[AM05] Ti₃MoCu₂ (P4/mmm, #123): density of states within about 0.4 eV of the Fermi level = 1.126 states/eV per atom
[rVV10] HFeO₂ (P1, #1): largest spin moment on one atom = 3.539 μB [experimental value: HFeO2 (goethite, Pnma): ordered moment = 3.8 μB (for Fe)]
[LDA+U] Heusler YCu₂In: density of states within about 0.2 eV of the Fermi level = 0.335 states/eV per atom, mean Fermi velocity = 6.673 10⁵ m/s
[LDA (VWN)] Cd₂MnI₂Cl₄ (C2/m, #12): magnetic moment = 0.56 μB/atom
[r2SCAN] MgYZn₂Al (I4̄m2, #119), in the MgYZn₂In lattice: mean distance to the nearest neighbour = 2.700 Å, mean distance from the Al site to its 8 nearest neighbours = 2.854 Å
[r2SCAN] Pd₃TeSe (R3, #146): volume = 20.1 Å³/atom
[HSE06] chalcopyrite-type ZnGeP₂, [100], [001] shear strain component = +2.25%: calculated band gap = 1.81 eV [experimental value: unstrained ZnGeP2 (I-42d): band gap = 2.0 eV (single crystal, absorption edge and electroreflectance)]
[r2SCAN] Pb2Zn2STe3 (Pm) (remark: without LO-TO splitting): highest zone-center phonon = 263 cm-1
[r2SCAN] ZnSiN2 (P3m1), +1.5% uniaxial strain along [11-20]: mean transverse strain = -0.368 %
[HSE06] ordered Mg₀.₅Zn₀.₅O (P4/mmm, #123), at 5 gigapascals: calculated smallest direct gap = 4.799 eV [experimental value: Mg0.5Zn0.5O (alloy, P63mc): band gap = 4.5 eV (film)]
[LAK] CsLaSe₂ (R3̄m, #166): hole mass (harmonic mean over directions) = 0.719 m_e
[rVV10] TiSnTaSe₆ (P3m1, #156), (101̄0) in-plane biaxial strain of +2%, no out-of-plane cell relaxation: calculated band gap = 0.00 eV